Simulation summary

When MnSb(11-20) (P6_3/mmc, No. 194) (6.0 Å thick layer) is calculated with GGA-PBEsol, the net spin moment is 1.67 μ_B/atom.
We ran GGA-PBE on ordered Ge0.5Si0.5O2(001) (P2_1, No. 4) (21.4 Å thick layer) and found that its calculated smallest valence-to-conduction band gap at the same k-point is 2.755 eV.
When RuIr2NiAl4(10-10) (R-3m, No. 166) (4.8 Å thick layer) is calculated with GGA-PBEsol, the vacuum work function is 4.83 eV.
We ran PET-OMat-S (machine-learned potential) on FeCoPtNi (Pmm2) and found that its compression modulus is 177 GPa.
When a (100)-oriented film of ordered W0.4Mo0.6 (~13 Å slab cut parallel to {211} of the cubic parent structure, with Nb occupying the outermost Mo sites) is calculated with GGA-PBEsol, the vacuum work function is 3.75 eV.
We ran GGA-PBE on Ta substituting for Ti in BaFe2TiO6 (R3, No. 146) (1/4 substitution) and found that its lattice constant a is 5.413 Å, its c-axis lattice parameter is 14.62 Å, its mean dopant-site bond length (CN = 6) is 2.020 Å and its change in average atomic volume is 1.891 %.
When the (010) surface of C54 TiGe2 (Fddd) (10.8 Å film) is calculated with r²SCAN, the DOS near EF (about ±0.2 eV) is 0.466 states/eV per atom.
When zinc-blende BP (F-43m) is calculated with AM05, the volume per atom is 11.8 Å³ per atom. Experimentally, it has a volume of 11.77 Å³/atom (diffraction).
When a 2D form of AgP2BiSe6 (R-3, No. 148) (N = 3 layers) is calculated with DFT-LDA (remark: doubtful), the ionisation energy is 5.75 eV.
We ran SevenNet-l3i5 (machine-learned potential) on B2 ScCu (Pm-3m) and found that its volume per atom is 17.3 Å³ per atom. In experiments on it, the volume is 17.26 Å³/atom (diffraction).
When neutral Ge on the Mg site in MgGeO3 (C2/m, No. 12) (30-site supercell, all Δμ = 0 relative to the elemental phases) is calculated with DFT-LDA (remark: doubtful: it includes the strain energy of another functional's geometry), the formation energy is 4.54 eV.
We ran r²SCAN on t-HfO2(100) (5.4 Å thick layer) and found that its calculated energy band gap is 3.01 eV. In experiments on HfO2 (phase not stated), the band gap is 6.0 eV (gate dielectric).
When the (11-20) surface of Al2NP (R3m) (6.9 Å film) is calculated with PBEsol+D3(BJ), the ionisation energy is 5.28 eV.
When WPO5 (P4/nmm, No. 129) is calculated with GGA-PBE (remark: doubtful), the DOS near EF (about ±0.4 eV) is 0.374 states/eV per atom.
When In2AlP2As(11-20) (P3m1, No. 156) (8.3 Å thick layer) is calculated with DFT-LDA, the ionisation energy is 5.36 eV.
When a neutral missing Sn atom in ordered Sn0.5Ge0.5Se0.5Te0.5 (R3m, No. 160) (simulation box of 28 atoms) is calculated with GGA-PBEsol, the calculated maximum gap around the Fermi energy is 0.350 eV and the calculated E_LUMO − E_HOMO is 0.000 eV.